Computed values

| crystal | symmetry | case | theory | remark | volume [Å³ per atom] | experiment |
|---|---|---|---|---|---|---|
| orthorhombic ordered Ba0.5Ca0.5ZnSn | Imm2, #44 | under an applied pressure of 4 GPa | GGA-PBEsol | doubtful: it relaxed to a cell whose proportions differ from the given one's by over 8% | 24.6 | - |
| orthorhombic Ga2Cu5ZnCa4 | Amm2, #38 | - | r2SCAN meta-GGA | - | 17.9 | - |
| orthorhombic ordered SnS0.2Te0.8 | Imm2, #44 | +3% equibiaxial strain in (100) | PET-MAD-S 1.6 (machine-learned potential) | - | 32.9 | - |
| cubic AlCr4CuSe8 | F-43m, #216 | uniaxial strain ε = +1% along [110] | PET-OMat-S (machine-learned potential) | - | 20.9 | - |
| orthorhombic ordered Si0.5Ge0.375Sn0.125 | Amm2, #38 | under an applied pressure of 4 GPa | r2SCAN meta-GGA | - | 21.7 | - |
| tetragonal Hf2NbO6 | P42/mnm, #136 | - | r2SCAN meta-GGA | - | 12.2 | - |
| tetragonal Pt6TiLi | P4/mmm, #123 | - | GGA-PBEsol | - | 14.4 | - |
| tetragonal AuPt2Sc | P4/mmm, #123 | - | PET-OMAD-S (machine-learned potential) | - | 16.0 | - |
| trigonal Zn2Ag2Ca3P4 | P-3m1, #164 | - | GGA-PBEsol | - | 19.7 | - |
| L10 RhTi | - | uniaxial strain ε = -3% along [001] | r2SCAN meta-GGA | - | 14.7 | unstrained RhTi (P4/mmm): volume = 14.60 Å³/atom (diffraction) |
| InGa3Sb3As | R3m | -2% uniaxial strain along [11-20] | vdW-DF2 | - | 32.5 | - |
| orthorhombic Pb3O4 | Pbam, #55 | - | r2SCAN meta-GGA | - | 17.0 | Pb3O4 (P42/mbc): volume = 18.20 Å³/atom (293 K, diffraction) |
| CuIr7 | Fm-3m | - | GFN1-xTB (tight binding) | - | 15.0 | - |
| tetragonal Al4NiCo2Ru | P4/mmm, #123 | -2.4% equibiaxial strain in (100) | SevenNet-0 (machine-learned potential) | - | 12.1 | - |
| monoclinic Ni4Ru2WNbSi10 | C2, #5 | under an applied pressure of 1.5 GPa | SevenNet-0 (machine-learned potential) | - | 14.2 | - |
| rhombohedral ordered SnHgSe0.5Te1.5 | R-3m, #166 | - | GGA-PBEsol | - | 27.7 | - |
| tetragonal SnInMgSb | P4mm, #99 | - | TM | - | 24.4 | - |
| tetragonal In2HgPt3 | P4/mmm, #123 | +1.5% equibiaxial strain in (001) | BEEF-vdW | doubtful: it relaxed to a cell whose proportions differ from the given one's by over 8% | 18.7 | - |
| V3FeCo4 | I4/mmm | at 2.5 GPa | GGA-PBEsol | - | 10.8 | - |
| monoclinic C6H2F4O2 | P21/c, #14 | under an applied pressure of 0.5 GPa | r2SCAN+D3(BJ) | - | 10.0 | - |
| ScAgHfS4 | Imma | -2% uniaxial strain along [010] | HSE06 hybrid DFT | - | 21.8 | - |
| ZrSn2PtSe8 | P2/m | at 3 GPa | BEEF-vdW | - | 24.6 | - |
| tetragonal WZnO4 | I41/a, #88 | - | GGA-PBEsol | - | 10.9 | WZnO4 (P2/c): volume = 11.03 Å³/atom (diffraction) |
| monoclinic La6As2SbBi3 | C2/m, #12 | +2% equibiaxial strain in (010) | r2SCAN meta-GGA | - | 35.0 | - |
| triclinic Zn2Pd3Cu3Ba8 | P1, #1 | - | SevenNet-l3i5 (machine-learned potential) | - | 33.0 | - |
| orthorhombic SnPtCd2 | Cmc21, #36 | uniaxial strain ε = +0.5% along [001] | PET-OMat-S (machine-learned potential) | - | 21.6 | - |
| trigonal MoNb3Ti2C4 | P3m1, #156 | - | GGA-PBEsol | - | 12.4 | - |
| trigonal Co2IrTi3 | P-3m1, #164 | - | MACE-MPA-0 (machine-learned potential) | - | 14.0 | - |
| tetragonal CuAuPd6 | P4/mmm, #123 | uniaxial strain ε = -1.2% along [001] | r2SCAN meta-GGA | - | 14.8 | - |
| rhombohedral ordered In0.8Ga0.2Sb | R-3m, #166 | - | r2SCAN meta-GGA | - | 27.3 | - |
| Y2O2Te | I4/mmm | +1% biaxial strain in the (110) plane | optB88-vdW | - | 19.6 | - |
| Cr3S4 | R-3 | - | GGA-PBEsol | - | 15.5 | Cr3S4 (C2/m): volume = 15.71 Å³/atom (diffraction) |